HSE06 hybrid DFT run on Ba4SiCl4 in C2/m, (110) surface, 13.2 Å film finished: theoretical direct band gap = 1.097 eV
HSE06 hybrid DFT run on Sr6S5Se in C2/m, (010) surface, 6.4 Å film finished: theoretical direct band gap = 2.120 eV
DFT-LDA run on Ge2Se2SnTe in Cmc21, orthorhombic finished: theoretical direct band gap = 0.735 eV
mTASK run on Bi2BrIO2 in P4mm, tetragonal, atomically thin sheet, 2 layers finished: theoretical direct band gap = 3.163 eV
DFT (PBEsol) run on Ba2HgPSb in P21/m, (010) surface, 11.7 Å film finished: theoretical direct band gap = 0.574 eV
r2SCAN meta-GGA run on Pb2SeTe in P2/m finished: theoretical direct band gap = 0.738 eV; vs expt.: PbSe0.5Te0.5 (alloy, Fm-3m): band gap = 0.3 eV (300 K, optical gap)
HSE06 hybrid DFT run on Bi2ClInS4 in C2/m, monoclinic, (010) slab, 5.8 Å film finished: theoretical direct band gap = 2.250 eV
r2SCAN meta-GGA run on AsPSr2Zn in Cmc21, orthorhombic, (100) slab, 8.4 Å film finished: theoretical direct band gap = 0.905 eV
HSE06 hybrid DFT run on CdSbTl, (010) thin film, about 10 Å thick, with In for the outermost Tl finished: theoretical direct band gap = 0.616 eV
HSEsol run on AlN2Sc in P4/nmm, tetragonal finished: theoretical direct band gap = 1.220 eV
HSE06 hybrid DFT run on In2Te3 in R-3c, (10-11) surface, 12.2 Å film finished: theoretical direct band gap = 1.059 eV; vs expt.: bulk In2Te3 (F-43m): smallest direct gap = 1.14 eV (298 K)
HSE06+D3(BJ) run on MoS3SeW in C2/m, monoclinic, atomically thin sheet, 2 layers finished: theoretical direct band gap = 1.987 eV, hole effective mass m_h* harmonically averaged over directions = 1.163 m0
HSE03 run on BeCdO2 in I-42d finished: theoretical direct band gap = 2.800 eV
HSE06 hybrid DFT run on CdK2S4Sn in I-42m, tetragonal, (001) slab, 10.1 Å film finished: theoretical direct band gap = 0.955 eV
r2SCAN meta-GGA run on IrKS2 in P-3m1, trigonal, (11-20) slab, 7.3 Å film finished: theoretical direct band gap = 0.757 eV
vdW-DF-cx run on Pb2S3Sn, (100) thin film, about 8 Å thick ({110} on the underlying cubic axes), with Cd for the outermost Pb finished: theoretical direct band gap = 0.924 eV